half-Heusler TiCoSb: calculated and measured properties

Longitudinal speed of sound: calculated: vdW-DF3-opt2 5.77 km/s; vdW-DF-cx 5.84 km/s; PBEsol 5.89 km/s; MS2 5.94 km/s; PET-OMAD-S (machine-learned potential) 5.658 km/s; r2SCAN+rVV10 5.99 km/s; AM05 5.88 km/s; r²SCAN 5.94 km/s; LDA 5.97 km/s; PBE 5.707 km/s; rev-vdW-DF2 5.75 km/s; PBE+D3 5.89 km/s; r2SCAN+D3 6.02 km/s; OFR2 5.9 km/s | experiment: 5.699 km/s; 5.691 km/s (half-Heusler, ceramic)